{"compound": "sulvanite-type Cu₃NbS₄", "method": "HSE06", "calculated band gap [eV]": 2.69}
{"compound": "tetragonal CaGaN", "space_group": "P4/nmm, #129", "method": "PBEsol", "resistivity at 300 K [μΩ cm]": 13.1}
{"compound": "trigonal WSi₃C₄", "space_group": "P3m1, #156", "method": "PBE", "density of states within about 0.2 eV of the Fermi level [states/eV per atom]": 0.226}
{"compound": "periclase (MgO)", "system": "-1% biaxial strain in the (001) plane", "method": "vdW-DF-cx", "energy relative to the unstrained cell [meV/atom]": 1.899, "mean in-plane stress, positive in tension [GPa]": -3.386}
{"compound": "rhombohedral ordered Ge₀.₂₅Si₀.₇₅", "space_group": "R3m, #160", "method": "PBEsol", "calculated smallest direct gap [eV]": 1.080}
{"compound": "CsCl-type NiGa", "method": "PET-OMAD-S (machine-learned potential)", "volume [Å³ per atom]": 11.9, "measured": "volume 12.02 Å³/atom (diffraction)"}
{"compound": "CaCu5", "space_group": "P6/mmm", "method": "PW91", "volume [Å³ per atom]": 15.2}
{"compound": "Pt", "space_group": "Fm-3m", "method": "PBE", "density of states within about 0.2 eV of the Fermi level [states/eV per atom]": 1.887, "mean Fermi velocity [10⁵ m/s]": 4.043, "Drude plasma energy (mean over directions) [eV]": 8.487, "resistivity times mean free path, ρλ (mean over directions) [10⁻¹⁶ Ω m²]": 3.591, "measured": "plasma energy 6.6 eV (300 K, infrared Drude fit)"}
{"compound": "AlBNP", "space_group": "P3m1", "system": "-0.5% uniaxial strain along [11-20]", "method": "LDA", "volume [Å³ per atom]": 11.2}
{"compound": "sphalerite (ZnS)", "system": "+0.8% biaxial strain in the (001) plane", "method": "PBEsol", "remark": "doubtful", "strain normal to the (001) plane [%]": -0.994}
{"compound": "trigonal YGaN₂", "space_group": "P3m1, #156", "method": "PBEsol", "shear modulus (Hill average) [GPa]": 37.25, "Young's modulus (Hill average) [GPa]": 102.0, "elastic constant C11 [GPa]": 188.1, "elastic constant C12 [GPa]": 91.76, "elastic constant C13 [GPa]": 106.7}
{"compound": "tetragonal ordered AlAs₀.₅Sb₀.₅", "space_group": "P4̄m2, #115", "system": "+2.4% uniaxial strain along [001], other dimensions held", "method": "GW (G₀W₀@PBE)", "calculated band gap [eV]": 1.29}